Simulation summary

formula	space group	system	measured	functional	result
SnPbO₂	R3m, #160	-1.5% isotropic strain within the (0001) plane	-	HSE06@PBE	calculated minimum direct band gap 1.848 eV
ZrYCl₂	-	two-dimensional structure, isotropic in-plane strain of +1.2%	-	LDA	density of states within about 0.2 eV of the Fermi energy 0.946 states/eV per atom
Mo2SSeTe2	P3m1	+1% biaxial strain in the (0001) plane	-	LDA	volume 21.0 Å³ per atom
Zn₂VGe	P4/mmm, #123	constrained to the HfZn₂Ge lattice	-	PBE	net spin moment 0.45 μ_B/atom
InH₂F	P4/mmm, #123	-	-	PBEsol	density of states within about 0.2 eV of the Fermi energy 0.072 states/eV per atom
Al₅InP₂As₄	Pmm2, #25	+2.4% isotropic strain within the (010) plane	-	PET-OMat-S (machine-learned potential)	energy relative to the unstrained structure 11.65 meV per atom; average in-plane normal stress (+ tensile, − compressive) 3.261 GPa
Hf₄S₇Se	R3m, #160	-	-	PET-OMAD-S (machine-learned potential)	c44 26.44 GPa
rock-salt TiC	Fm-3m	at 5 GPa	TiC (Fm-3m) at ambient pressure: volume = 10.13 Å³/atom (diffraction)	PBEsol	volume 9.7 Å³ per atom